Computed values

DFT-PBEsol run on orthorhombic KScZr2O6 (#38) finished: average electron effective mass = 1.47 m_e
DFT-PBEsol run on rhombohedral ordered In0.75Ga0.25As (#160), -0.8% biaxial strain in the (0001) plane finished: calculated bandgap = 0.0 eV [measured: unstrained In0.75Ga0.25As (alloy, F-43m): band gap = 0.57 eV (12 K, band-to-band photoluminescence peak)]